Computed values

formula, space group, system, method, remark, result, experimental value
triclinic SnC2N2O2, P-1, -, hybrid DFT (HSE06), -, calculated smallest direct gap 4.657 eV, -
hexagonal HfPt6Si4, P-6m2, -, optB88-vdW, -, calculated band gap 0.0 eV, -
cassiterite (SnO2), -, +0.75% biaxial strain in the (100) plane, hybrid DFT (HSE06), -, calculated band gap 2.8 eV, "unstrained SnO2 (rutile, P42/mnm): band gap 3.7 eV"
cubic Ra2ZrTiO6, Fm-3m, -, r²SCAN+D3(BJ), -, highest zone-centre vibration of the computed cell 744.0 cm⁻¹, -
KSrSb, P63/mmc, -, mBEEF, -, calculated band gap 1.1 eV, -
tetragonal TiHfSb, I4/mmm, -, vdW-DF3-opt2, -, energy of formation -0.4 eV per atom, -
monoclinic Sr2Au4ZnAgAl4, C2/m, at 0.5 GPa, hybrid DFT (HSE06), -, density of states within about 0.4 eV of the Fermi level 0.278 states/eV per atom, -
tetragonal Hf2TaIn, P4/mmm, -, DFT (r2SCAN), doubtful, resistivity from phonons at 300 K (in the basal plane) 39.40 μΩ cm; resistivity from phonons at 300 K (along c) 98.49 μΩ cm; electron-phonon coupling constant λ 0.841; electrons' mean free path at 300 K 2.672 nm, -
tetragonal BaZnGa2Al, I-4m2, -2% uniaxial strain along [001], HSE03+SOC, -, calculated band gap 0.0 eV, -
Fr2LiTl3Cl6, Amm2, -, DFT (r2SCAN), -, mean electron mass 0.61 electron masses, -
monoclinic Mg2Cd2STe3, Cm, at 1 GPa, HSEsol, -, volume 30 Å³ per atom, -
orthorhombic ordered Ga0.625Al0.375Sb, Amm2, -, TM, -, hole mass (harmonic mean over directions) 0.113 m_e, -
trigonal ZrCo2P2, P-3m1, at 4.5 GPa, DFT (LDA), -, volume 13 Å³ per atom, -
orthorhombic PbZnS2, Pmn2_1, at 4 GPa, r²SCAN+rVV10, -, volume 21 Å³ per atom, -
B1 ZnO, -, -, DFT-PBEsol, without LO-TO splitting, top optical phonon 236 cm⁻¹, "ZnO (P63mc): highest zone-centre phonon 552 cm⁻¹ (the silent B1 mode, at 10 K, by inelastic neutron scattering, on a single crystal)"
tetragonal AgInCl4, I-4, at 1.5 GPa, DFT-PBEsol, -, volume 26 Å³ per atom, -